Simulation summary

Calculations on KCdCl3 (space group Pnma) with HSE06 yield a calculated minimum direct band gap of 4.03 eV. With HSE06, we obtain for trirutile-type Al₂TeO₆ a calculated minimum direct band gap of 4.23 eV and a calculated band gap including spin-orbit coupling of 4.24 eV. Calculations on Tl2PdAs2Se5 (space group C2/c) with HSE06 yield a calculated minimum direct band gap of 1.36 eV and a calculated band gap including spin-orbit coupling of 1.24 eV. With HSE06, we obtain for alpha-P3N5 (space group C2/c) a calculated minimum direct band gap of 5.33 eV. With HSE06, we obtain for diamminedichlorocadmium (Cd(NH₃)₂Cl₂) (space group Cmm2) a calculated minimum direct band gap of 5.09 eV. Calculations on CuLiH₂ (space group P-4m2) with HSE06 yield a calculated minimum direct band gap of 3.16 eV and a mass per unit volume of 3.52 g/cm^3. With HSE06, we obtain for Al₃AuFe₃Cs₄H₁₈ (space group P-1) a calculated minimum direct band gap of 3.22 eV and a calculated band gap including spin-orbit coupling of 3.12 eV. With HSE06, we obtain for germanium monoarsenide (GeAs) (space group Pbam) a calculated minimum direct band gap of 1.80 eV, a mass per unit volume of 4.54 g/cm^3 and a ΔE vs. competing phases of -14 meV atom⁻¹. In the lab, GeAs (monoclinic layered, C2/m) shows a band gap of 0.8 eV (single crystal, 77 K, scanning tunnelling spectroscopy). In the lab, GeAs (tetragonal high-pressure phase (distorted NaCl), quenched, I4mm) shows a density of 6.1 g/cm³ (X-ray density).